DFT results

1. trigonal HfGe$_2$SiO$_8$ [P3]: SevenNet-0 (machine-learned potential) atomic volume 20.1 Å³/atom
2. trigonal Mo$_2$SeTe$_3$ [P3m1]: rev-vdW-DF2 atomic volume 24.0 Å³/atom
3. orthorhombic Zn$_5$SeTe$_4$ [Imm2], (001)-plane biaxial strain: +0.75%: PET-OMat-S+D3(BJ) (machine-learned potential) atomic volume 27.2 Å³/atom
4. TiSn3S4Se4 [C2/m], +2.4% uniaxial strain along [001]: DFT-PBEsol atomic volume 24.0 Å³/atom
5. monoclinic PdPtSi$_2$ [P2$_1$/m]: DFT-PBE atomic volume 15.2 Å³/atom
6. BP [P-6m2]: DFT-PBEsol atomic volume 10.2 Å³/atom; vs experiment: BP (F-43m): volume 11.77 Å³/atom (diffraction)
7. monoclinic KO3Cl [P21/m]: DFT-PBEsol atomic volume 17.2 Å³/atom; vs experiment: volume 17.05 Å³/atom (diffraction)
8. ThAu2 [P6/mmm], at 3 GPa: LDA+U atomic volume 21.0 Å³/atom; vs experiment: ThAu2 (P6/mmm) at ambient pressure: volume 22.06 Å³/atom (diffraction)
9. tetragonal Sb$_4$AlP$_2$As$_3$ [I-4m2]: PET-OMat-S (machine-learned potential) atomic volume 29.3 Å³/atom
10. monoclinic ZnAl$_6$SiN$_8$ [Pm]: DFT-PBE atomic volume 10.6 Å³/atom
11. trigonal ScAl$_4$BN$_6$ [P3m1], pressure: 1.5 GPa: DFT-PBEsol atomic volume 10.3 Å³/atom
12. Sn2STe [P4/mmm], at 2 GPa: DFT-r2SCAN atomic volume 27.6 Å³/atom
13. GaScN2 [P-4m2]: DFT-r2SCAN atomic volume 12.9 Å³/atom
14. monoclinic TaNbO$_5$ [Pm], ε_[100] = +2%, uniaxial: DFT-PBEsol atomic volume 13.9 Å³/atom
15. trigonal WMoAl$_{10}$ [P312], pressure: 4 GPa: RPBE+SOC atomic volume 15.3 Å³/atom
16. monoclinic Ge$_4$SSe$_2$Te [Pm]: DFT (LDA) atomic volume 22.3 Å³/atom